First-principles data

Q: What does B3LYP give for In2SeS (P-6m2) (+2% biaxial strain in the (0001) plane, other dimensions held)?
A: The calculated lowest direct bandgap is 1.280 eV.

Q: What does rev-vdW-DF2 give for ZrSe2 (No. 166)?
A: The calculated lowest direct bandgap is 1.025 eV.
As measured, ZrSe2 (P-3m1) has a smallest direct gap of 1.61 eV.

Task: estimate the HSE06@PBE result for Ta2NaKO6 (No. 38) (-1.5% biaxial strain in the (100) plane).
Answer: calculated lowest direct bandgap 4.240 eV

Q: What does DFT (LDA) give for Mg7CdS6Se2 (No. 156)?
A: The calculated lowest direct bandgap is 2.096 eV.

Task: estimate the HSE06@PBE result for W2S3Se (Cm) (+2.4% biaxial strain in the (100) plane).
Answer: calculated lowest direct bandgap 1.903 eV

Task: estimate the SOGGA result for Ag2LiPSe4 (No. 82).
Answer: calculated lowest direct bandgap 1.046 eV

Task: estimate the MS2 result for Mn2CaO5 (No. 59) (+3% uniaxial strain along [001]).
Answer: calculated lowest direct bandgap 1.484 eV

Q: What does HSE06@PBE give for an ultrathin sheet of BiSbSeTe2?
A: The calculated lowest direct bandgap is 1.302 eV.